Calculated properties

formula; symmetry; system; theory; remark; result; experiment
Al5InAs5Sb; Cm, no. 8; +1.6% uniaxial strain along [010]; hybrid DFT (HSE06); -; "lattice constant a 13.65 Å; lattice constant b 4.183 Å; lattice constant c 11.57 Å; density 4.142 g/cm³; mean distance to the nearest neighbour 2.486 Å; shortest distance from Al to its first shell of neighbours 2.426 Å"; -
Pd-Au-Sn compound Pd3AuSn6; R-3m, no. 166; -; DFT (r2SCAN); -; "lattice constant a 4.419 Å; lattice constant c 39.40 Å; density 9.184 g/cm³; mean distance to the nearest neighbour 2.765 Å"; -
epsilon-Ti2N; P4_2/mnm, no. 136; -3% uniaxial strain along [001]; DFT (r2SCAN); -; "lattice constant a 4.966 Å; lattice constant c 2.932 Å; density 5.041 g/cm³; mean distance to the nearest neighbour 2.045 Å; shortest distance from N to its first shell of neighbours 2.045 Å; longest distance from N to its first shell of neighbours 2.085 Å"; "unstrained Ti2N (P42/mnm): density = 4.91 g/cm³ (X-ray density); unstrained Ti2N (rutile, P42/mnm): a = 4.945, c = 3.034 Å"
Sr4Sb2O; I4mm, no. 107; -; DFT (r2SCAN); -; "lattice constant a 4.985 Å; lattice constant c 17.37 Å; density 4.693 g/cm³; mean distance to the nearest neighbour 2.868 Å"; -
CuV3O8 (copper vanadium oxide); C2/m, no. 12; +0.5% biaxial strain in the (010) plane; DFT (r2SCAN); doubtful; "lattice constant a 8.275 Å; lattice constant b 5.528 Å; lattice constant c 6.391 Å; density 3.920 g/cm³; mean distance to the nearest neighbour 1.734 Å; shortest distance from Cu to its first shell of neighbours 1.889 Å"; -
PdBaSiGe2; I4mm, no. 107; -; DFT (r2SCAN); -; "lattice constant a 4.545 Å; lattice constant c 10.20 Å; density 6.575 g/cm³; mean distance to the nearest neighbour 2.708 Å; shortest distance from Ge to its first shell of neighbours 2.560 Å; longest distance from Ge to its first shell of neighbours 2.672 Å"; -
NbMoS4 (niobium molybdenum sulfide); R3m, no. 160; at 3 GPa; r²SCAN+D3(BJ); -; "lattice constant a 3.225 Å; lattice constant c 34.90 Å; density 5.025 g/cm³; mean distance to the nearest neighbour 2.423 Å; shortest distance from S to its first shell of neighbours 2.405 Å; longest distance from S to its first shell of neighbours 2.443 Å"; -
Zr-Nb-Mn compound ZrNbMn4; F-43m, no. 216; spins tetrahedral; DFT (PBEsol); -; "lattice constant a 6.819 Å; density 8.461 g/cm³; mean distance to the nearest neighbour 2.548 Å"; -
SnBiSe3 (tin bismuth selenide); R-3, no. 148; +0.8% biaxial strain in the (0001) plane; HSE06+D3; -; "lattice constant a 7.080 Å; lattice constant c 20.84 Å; density 6.218 g/cm³; mean distance to the nearest neighbour 2.635 Å; shortest distance from Bi to its first shell of neighbours 2.961 Å; longest distance from Bi to its first shell of neighbours 3.009 Å"; -
B11 AuTi; -; -; DFT (r2SCAN); -; "lattice constant a 3.328 Å; lattice constant c 6.090 Å; density 12.06 g/cm³; mean distance to the nearest neighbour 2.721 Å"; a = 3.335, c = 6.028 Å
AuCu2GaS4 (gold copper gallium sulfide); I-42m, no. 121; +2% biaxial strain in the (001) plane; DFT (r2SCAN); -; "lattice constant a 5.507 Å; lattice constant c 10.17 Å; density 5.623 g/cm³; mean distance to the nearest neighbour 2.306 Å; strain normal to the (001) plane -3.021 %"; -
SnTa2S4Se2; P3m1, no. 156; +2.4% biaxial strain in the (0001) plane; r²SCAN+D3(BJ); -; "lattice constant a 3.526 Å; lattice constant c 19.08 Å; density 6.199 g/cm³; mean distance to the nearest neighbour 2.577 Å; shortest distance from Se to its first shell of neighbours 2.683 Å; longest distance from Se to its first shell of neighbours 2.687 Å"; -
C16H11N3; P-1, no. 2; at 3 GPa; HSE06+D3; -; "lattice constant a 8.105 Å; lattice constant b 8.206 Å; lattice constant c 8.527 Å; density 1.625 g/cm³; mean distance to the nearest neighbour 1.156 Å; shortest distance from H to its first shell of neighbours 1.075 Å"; -
V-Cr-Pt compound VCrPt6; P4/mmm, no. 123; -1.5% biaxial strain in the (001) plane; DFT (r2SCAN); -; "lattice constant a 5.419 Å; lattice constant c 3.963 Å; density 18.17 g/cm³; mean distance to the nearest neighbour 2.696 Å; shortest distance from Cr to its first shell of neighbours 2.709 Å; longest distance from Cr to its first shell of neighbours 2.770 Å"; -
C6H11NSe5; P1; at 4 GPa; HSE06+D3; -; "lattice constant a 6.079 Å; lattice constant b 6.518 Å; lattice constant c 6.910 Å; density 3.289 g/cm³; mean distance to the nearest neighbour 1.266 Å; shortest distance from H to its first shell of neighbours 1.040 Å"; -
Hf2Zr2TiO10; R3m; -; DFT (r2SCAN); -; "lattice constant a 3.558 Å; lattice constant c 43.12 Å; density 7.874 g/cm³; mean distance to the nearest neighbour 2.140 Å"; -
C8H8O2Te2; P-1, no. 2; -0.5% biaxial strain in the (001) plane; HSE06+D3; -; "lattice constant a 4.067 Å; lattice constant b 5.898 Å; lattice constant c 10.50 Å; density 2.646 g/cm³; mean distance to the nearest neighbour 1.240 Å; shortest distance from Te to its first shell of neighbours 2.066 Å"; -
r-BN; R3m; at 1.5 GPa; r²SCAN+rVV10; -; "lattice constant a 2.497 Å; lattice constant c 9.444 Å; density 2.424 g/cm³; mean distance to the nearest neighbour 1.442 Å; shortest distance from B to its first shell of neighbours 1.442 Å; longest distance from B to its first shell of neighbours 1.442 Å"; BN (r-BN, R3m) at ambient pressure: a = 2.504, c = 10.01 Å, density = 2.29 g/cm³
15R-ZnS; R3m; +0.75% uniaxial strain along [0001]; hybrid DFT (HSE06); -; "lattice constant a 3.835 Å; lattice constant c 47.40 Å; density 4.019 g/cm³; mean distance to the nearest neighbour 2.353 Å; shortest distance from Zn to its first shell of neighbours 2.352 Å; longest distance from Zn to its first shell of neighbours 2.364 Å"; "unstrained ZnS (15R, R3m): a = 3.82, c = 46.8 Å (hexagonal axes); unstrained ZnS (phase not stated): density = 4 g/cm³ (powder, typical pigment grade)"
Zr2NbSi2 (zirconium niobium silicide); P4/mbm, no. 127; -; DFT (r2SCAN); -; "lattice constant a 6.881 Å; lattice constant c 3.747 Å; density 6.206 g/cm³; mean distance to the nearest neighbour 2.593 Å; shortest distance from Zr to its first shell of neighbours 2.702 Å; longest distance from Zr to its first shell of neighbours 2.810 Å"; -
C16H8Br8GaS4Se8; C2/c, no. 15; +1% uniaxial strain along [001]; r²SCAN+D3(BJ); -; "lattice constant a 38.39 Å; lattice constant b 7.139 Å; lattice constant c 13.17 Å; density 3.259 g/cm³; mean distance to the nearest neighbour 1.566 Å; shortest distance from C to its first shell of neighbours 1.089 Å"; C16H8Br8GaS4Se8 (C2/c): a = 38.506, b = 7.214, c = 13.084 Å (293 K, X-ray diffraction, on the paper's own axes)
CrB-type ScSi; Cmcm; -; DFT (r2SCAN); -; "lattice constant a 4.001 Å; lattice constant b 9.903 Å; lattice constant c 3.661 Å; density 3.345 g/cm³; mean distance to the nearest neighbour 2.601 Å; shortest distance from Sc to its first shell of neighbours 2.773 Å"; a = 3.988, b = 9.882, c = 3.659 Å (powder, experimental cell quoted from ICSD 42946, on the paper's own axes), density = 3.36 g/cm³ (CrB type)
Zr2TiPtSe8 (zirconium titanium platinum selenide); P2/m, no. 10; at 3 GPa; r²SCAN+D3(BJ); -; "lattice constant a 6.187 Å; lattice constant b 3.668 Å; lattice constant c 11.61 Å; density 6.667 g/cm³; mean distance to the nearest neighbour 2.564 Å; shortest distance from Zr to its first shell of neighbours 2.620 Å"; -
KMn2F7 (potassium manganese fluoride); Cmmm, no. 65; -; DFT (r2SCAN); -; "lattice constant a 6.107 Å; lattice constant b 11.82 Å; lattice constant c 3.796 Å; density 3.417 g/cm³; mean distance to the nearest neighbour 1.965 Å"; -